compound  space group  case  theory  remark  result  experimental value
W(N3)6  P-3  C substitutional on N (C_N)  the study of a defect (r2SCAN+rVV10, against HSE06's band edges)  -  mid-gap defect formation energy in the most favourable chemical-potential limit 0.62 eV  -
W2CoB2  Immm  -  r2SCAN+rVV10  -  E_form -0.4 eV/atom  -
Pd14Ru2CTe16  Amm2  no spin  r2SCAN  -  cell volume per atom 21 Å³/atom  -
Zr2Ni6Cu  C2/m  (20-1) surface  BEEF-vdW, on RPBE's structures  -  BEEF-vdW adsorption energy of OH -2.10 eV  -
Ho2PoS2  Immm  -  HSE06  4f levels left out  calculated E_gap 2.2 eV  -
BaCe2O4  Pnma  -  r2SCAN  -  E_form -3.4 eV/atom  -
Mg2Zn3SeS4  I-4m2  -  G0W0 with spin-orbit coupling  -  calculated E_gap 4.0 eV  -
CeTi2O6  C2/c  -  r2SCAN  -  E_form -3.4 eV/atom  CeTi2O6 (C2/m): formation enthalpy -2949 kJ/mol (298 K, oxide melt drop solution calorimetry)
Li7NbP4  P-43m  -  HSE06  -  calculated minimum direct band gap 2.14 eV; calculated SOC-corrected band gap 1.98 eV; D_calc 2.18 g/cm³; energy above the convex hull of competing phases 27 meV per atom  -
Cu16Cd7SnSi8S32  Cm  -  HSE06  -  cell volume per atom 20 Å³/atom  -
Ca24Mg7SnO32  Fmmm  -  r2SCAN  -  modulus of elasticity in shear 79 GPa; elastic modulus 195 GPa  -
CsAgCO3  Ibca  (011) surface  r2SCAN  -  surface energy per unit area 0.2 J/m^2  -